PBEsol run on Mg4N [No. 221] finished: density of states within about 0.2 eV of the Fermi level = 0.375 states/eV per atom
r2SCAN run on BiZnCu6 [No. 25], (010) biaxial strain, ε = +2% finished: density of states within about 0.2 eV of the Fermi level = 0.275 states/eV per atom, energy relative to the unstrained cell = 3.264 meV/atom, mean in-plane stress, positive in tension = 1.868 GPa
PBE run on BaSrNbTiO6 [P4mm] finished: density of states within about 0.2 eV of the Fermi level = 0.200 states/eV per atom
rVV10 run on Li2PbSn [P4/mmm], -1.5% uniaxial strain along [110] (remark: doubtful: the k-mesh, or the interpolation on it, may be too coarse) finished: density of states within about 0.2 eV of the Fermi level = 0.401 states/eV per atom, mean Fermi velocity = 9.709 10⁵ m/s
r2SCAN run on platinum (Pt) finished: density of states within about 0.2 eV of the Fermi level = 1.754 states/eV per atom, mean Fermi velocity = 4.269 10⁵ m/s, melting point = 1552 K [expt.: melting point 2042 K (CRC Handbook value)]
PBEsol run on NiCo2HfSi4 [No. 6], at the lattice parameters of HfPt2NiSi4 finished: density of states within about 0.2 eV of the Fermi level = 0.667 states/eV per atom
SCAN run on Ge3Si2C [No. 156], -1.5% biaxial strain parallel to (0001), zero out-of-plane strain finished: density of states within about 0.2 eV of the Fermi level = 0.079 states/eV per atom
PBE run on CoAl [R-3m], +2% biaxial strain in the (0001) plane finished: density of states within about 0.2 eV of the Fermi level = 0.810 states/eV per atom, mean Fermi velocity = 3.652 10⁵ m/s, spin polarisation near the Fermi level = -38.46 %, largest spin moment on one atom = 0.752 μB
LDA run on ZnPbS2 [No. 187] finished: density of states within about 0.2 eV of the Fermi level = 0.113 states/eV per atom
PBE run on FeMnLaGe2 [No. 119], under uniaxial strain of +3% in the [110] direction (remark: doubtful) finished: density of states within about 0.2 eV of the Fermi level = 0.790 states/eV per atom, spin polarisation near the Fermi level = 20.92 %, largest spin moment on one atom = 2.944 μB, energy relative to the unstrained cell = 5.007 meV/atom, uniaxial stress, positive in tension = 2.542 GPa
LDA run on AlCuCoIr [No. 216] finished: density of states within about 0.2 eV of the Fermi level = 1.068 states/eV per atom, mean Fermi velocity = 2.734 10⁵ m/s, spin polarisation near the Fermi level = -54.15 %, largest spin moment on one atom = 0.743 μB
revPBE run on VHfN2 [No. 44] finished: density of states within about 0.2 eV of the Fermi level = 0.392 states/eV per atom, mean Fermi velocity = 1.959 10⁵ m/s, spin polarisation near the Fermi level = -33.69 %, largest spin moment on one atom = 0.572 μB
PBE run on PbCdMg2 [No. 25], (100) biaxial strain, ε = -1% (remark: doubtful: the k-mesh, or the interpolation on it, may be too coarse) finished: density of states within about 0.2 eV of the Fermi level = 0.358 states/eV per atom, mean Fermi velocity = 9.629 10⁵ m/s
LDA run on TlLa3 [No. 221] finished: density of states within about 0.2 eV of the Fermi level = 1.438 states/eV per atom, mean Fermi velocity = 2.746 10⁵ m/s
RPBE run on Ti2ZrN3 [No. 164], at the lattice parameters of ZrV2N3 finished: density of states within about 0.2 eV of the Fermi level = 0.334 states/eV per atom
PBE run on PbGeSe3 [No. 156] finished: density of states within about 0.2 eV of the Fermi level = 0.425 states/eV per atom
PBE run on ordered Hf0.25Ti0.75 [No. 123], sheared by +2.25% between the [110] and [001] axes finished: density of states within about 0.2 eV of the Fermi level = 1.790 states/eV per atom, energy relative to the unstrained cell = 1.768 meV/atom, shear stress = 1.322 GPa
PBEsol run on In2EuAs2 [No. 194], under uniaxial strain of +1% in the [1-100] direction (remark: doubtful) finished: density of states within about 0.2 eV of the Fermi level = 0.247 states/eV per atom, spin polarisation near the Fermi level = 85.66 %
vdW-DF-cx run on PdPtGeSi [No. 6], (010) biaxial strain, ε = +3% finished: density of states within about 0.2 eV of the Fermi level = 0.266 states/eV per atom
r2SCAN+rVV10 run on selenium (Se) [No. 12] (remark: doubtful) finished: density of states within about 0.2 eV of the Fermi level = 0.121 states/eV per atom
PBE run on PtPd3Ge2Si2 [No. 6] finished: density of states within about 0.2 eV of the Fermi level = 0.301 states/eV per atom
LDA run on Al2PBr [No. 166], 0.5 GPa finished: density of states within about 0.2 eV of the Fermi level = 0.433 states/eV per atom
PBEsol run on Be2CaGe2 [No. 129] finished: density of states within about 0.2 eV of the Fermi level = 0.160 states/eV per atom
LDA run on CaZrIn3Sn3 [P4mm] finished: density of states within about 0.2 eV of the Fermi level = 0.507 states/eV per atom
LDA (VWN) run on BaSnSe2Te, sheet finished: density of states within about 0.2 eV of the Fermi level = 1.096 states/eV per atom
PBEsol run on CuPt-ordered InAs0.5Sb0.5 (remark: doubtful) finished: density of states within about 0.2 eV of the Fermi level = 0.027 states/eV per atom
PBE+D2 run on Co8SiN [No. 111] finished: density of states within about 0.2 eV of the Fermi level = 0.991 states/eV per atom, spin polarisation near the Fermi level = -26.82 %, largest spin moment on one atom = 1.257 μB
PBEsol run on FeNiSi4 [R-3m] finished: density of states within about 0.2 eV of the Fermi level = 0.424 states/eV per atom
PBEsol run on hcp magnesium finished: density of states within about 0.2 eV of the Fermi level = 0.407 states/eV per atom
LDA run on ZnSnN2 [P-6m2], on the lattice of ZnGeN2 finished: density of states within about 0.2 eV of the Fermi level = 0.246 states/eV per atom
TPSS run on ordered Ge1.5Si0.5C [No. 156], 0.5 GPa finished: density of states within about 0.2 eV of the Fermi level = 0.277 states/eV per atom
GFN1-xTB (tight binding) run on GeSi2C2 [No. 160], (0001) biaxial strain, ε = +1.6% finished: density of states within about 0.2 eV of the Fermi level = 0.119 states/eV per atom